Formula & Symmetry & Case & observed & Theory & Remark & Result \\
\hline
CuAgN2C2O2 & C2/m & - & - & DFT-LDA & - & reciprocal of the direction-averaged inverse hole effective mass 0.919 m_e; shear modulus (VRH average) 11.40 GPa; Hill-averaged Young's modulus 30.35 GPa; highest zone-center phonon frequency of the computed cell 2175 cm-1; Voigt-Reuss-Hill Poisson ratio ν$_{VRH}$ 0.331 \\
YZn2SbO6 & R3 & - & - & r2SCAN meta-GGA & - & ε$_{s}$ 21 \\
Cu2PtNiAl2 & P4mm & - & - & r2SCAN meta-GGA & - & heat of formation -0.3 eV per atom \\
intermetallic TaV$_{2}$Ru & F$\bar{4}$3m, No. 216 & - & - & DFT-LDA & - & atomic volume 14 Å³ per atom \\
Cd$_{2}$Mg$_{2}$SSe$_{2}$Te & Amm2, No. 38 & - & - & PET-OMat-S (machine-learned potential) & - & shear modulus (VRH average) 14.77 GPa; Hill-averaged Young's modulus 39.74 GPa; Voigt-Reuss-Hill Poisson ratio ν$_{VRH}$ 0.345; longitudinal sound speed in the polycrystalline material 3.843 km s⁻¹; transverse wave speed c$_{T}$ in a polycrystalline solid 1.870 km s⁻¹; θ$_{D}$^el 203.5 K \\
In2S3 & R-3c & +3% shear strain between [0001] and [1-100] & unstrained In2S3 (tetragonal defect spinel, I41/amd): highest zone-centre phonon = 367 cm⁻¹ (Raman scattering) & DFT-LDA & without LO-TO splitting & top zone-centre optical mode 353 cm-1 \\
scandium lutetium oxide Sc$_{3}$LuO$_{6}$ & P3m1, No. 156 & - & - & DFT (PBEsol) & - & atomic volume 11 Å³ per atom \\
LuNi4Sn & Cmmm & - & - & PET-OMat-S (machine-learned potential) & - & wavenumber of the lowest-lying optical phonon at the Brillouin zone centre (negative if imaginary) 64.87 cm-1 \\
SrCa3Se8 & P2 & - & - & OFR2 & - & excess enthalpy over a mechanical mixture of C2/c SrSe$_{2}$ and C2/c CaSe$_{2}$ 3.668 meV/atom \\
niobium germanide NbGe$_{2}$ & I4/mmm, No. 139 & - & - & DFT (PBEsol) & without LO-TO splitting & top zone-centre optical mode 221 cm-1 \\
intermetallic AuAg$_{3}$In$_{2}$ & Pm, No. 6 & - & - & HSE06 hybrid DFT & - & computed band-gap energy 0.0 eV \\
intermetallic BaCd$_{2}$ & Fd$\bar{3}$m, No. 227 & - & - & MS-PBEl & - & density of states within about 0.2 eV of the Fermi energy 0.940 states/eV per atom \\
wurtzite BP & - & under biaxial strain of -3% in the (0001) plane & BP (F-43m): smallest direct gap = 4.25 eV (film, photo- and electroreflectance) & DFT (PBEsol) & - & computed smallest direct gap 2.538 eV \\
L12 NiPt3 & Pm-3m & - & - & DFT-LDA & - & density of states within about 0.2 eV of the Fermi energy 1.610 states/eV per atom; average electron speed at the Fermi level 2.892 10⁵ m/s; max. atomic spin moment m$_{s}$ 0.610 μ_B \\
RhAsSe & P2$_{1}$3, No. 198 & - & - & HSE06 hybrid DFT & - & computed band-gap energy 1.6 eV \\
cubic K$_{2}$CsSb & - & under biaxial strain of -2% in the (001) plane & - & PBEsol on HSE06 bands with spin–orbit coupling & - & directionally averaged electron mobility at room temperature 227.5 cm²/Vs; mean electron mobility in the plane of strain at room temperature 215.7 cm²/Vs; out-of-plane component of the electron mobility μ$_{n}$ under in-plane strain (300 K) 251.1 cm²/Vs \\